Volume, by material and method

SrCO3 (Pnma): calculated: PET-OMAD-S (machine-learned potential) 14.14 Å³/atom; SevenNet-l3i5 (machine-learned potential) 14.94 Å³/atom; GGA-PBE 14.87 Å³/atom | experiment: 12.95 Å³/atom (diffraction)
MoSeCl3 (C2/c): calculated: r²SCAN+U+rVV10 24.73 Å³/atom; r²SCAN+rVV10 24.24 Å³/atom; GGA-PBE 28.88 Å³/atom | experiment: 24.53 Å³/atom (293 K, diffraction)
Zr5Sn3C (P63/mcm): calculated: GGA-PBE 20.36 Å³/atom; r2SCAN meta-GGA 20.24 Å³/atom; GGA-PBEsol 19.64 Å³/atom; r²SCAN+rVV10 20.04 Å³/atom | experiment: 19.82 Å³/atom (diffraction)
MgGa2 (P63/mmc): calculated: r²SCAN+SOC 18.35 Å³/atom; rev-vdW-DF2 19.09 Å³/atom; GGA-PBE 19.28 Å³/atom; r2SCAN meta-GGA 18.37 Å³/atom; GGA-PBEsol 18.35 Å³/atom | experiment: 19.01 Å³/atom (diffraction)
C17H17N3O4 (P1): calculated: r²SCAN+rVV10 8.72 Å³/atom | experiment: 9.09 Å³/atom (100 K, diffraction)
NH4Fe(HAsO4)2 (P-1): calculated: r²SCAN+U 9.89 Å³/atom | experiment: 10.08 Å³/atom (298 K, diffraction)
K3AuGe4 (Pmmn): calculated: DFT-LDA 28 Å³/atom; PET-OMAD-S (machine-learned potential) 29.62 Å³/atom; GGA-PBE 31.57 Å³/atom; GGA-PBEsol 29.65 Å³/atom; r2SCAN meta-GGA 30.32 Å³/atom | experiment: 30.13 Å³/atom (diffraction)
Rb2Sb4S7 (P21/c): calculated: r2SCAN meta-GGA 29.47 Å³/atom; r²SCAN+rVV10 28.15 Å³/atom; HSEsol 27.97 Å³/atom | experiment: 28.39 Å³/atom (diffraction)
Ba4Nd2Cu2O9 (P-4n2): calculated: r2SCAN meta-GGA 16.33 Å³/atom; r²SCAN+U 16.34 Å³/atom | experiment: 16.60 Å³/atom (diffraction)
Na2SrVO(PO4)2 (Pnma): calculated: r²SCAN+U 12.04 Å³/atom | experiment: 12.05 Å³/atom (diffraction)
KNb3O8 (Cmcm): calculated: GGA-PBEsol 15.02 Å³/atom; r2SCAN meta-GGA 15.13 Å³/atom; GGA-PBE 15.64 Å³/atom; HSE06 hybrid DFT 15.18 Å³/atom; DFT-LDA 14.38 Å³/atom | experiment: 14.91 Å³/atom (diffraction)
RuZn3 (I4/mmm): calculated: r2SCAN meta-GGA 13.51 Å³/atom; GGA-PBEsol 13.27 Å³/atom; PET-OMat-S (machine-learned potential) 13.95 Å³/atom; PET-MAD-S 1.6 (machine-learned potential) 13.38 Å³/atom | experiment: 13.80 Å³/atom (293 K, diffraction)
Ba11Sb10 (Immm): calculated: r²SCAN+rVV10 39.24 Å³/atom | experiment: 38.60 Å³/atom (diffraction)
NH4GdP4O12 (C2/c): calculated: r2SCAN meta-GGA 10.98 Å³/atom | experiment: 11.09 Å³/atom (293 K, diffraction)
Tl2MnAs2S5 (Cmce): calculated: r2SCAN meta-GGA 25.09 Å³/atom | experiment: 24.29 Å³/atom (diffraction); 24.42 Å³/atom (293 K, diffraction)
Cs2PdI2Cl4 (I4/mmm): calculated: GGA-PBE 35.25 Å³/atom; r2SCAN meta-GGA 33.49 Å³/atom; GGA-PBEsol 31.51 Å³/atom; HSE06 hybrid DFT 34.92 Å³/atom; PET-OMat-S (machine-learned potential) 35.28 Å³/atom | experiment: 33.15 Å³/atom (diffraction)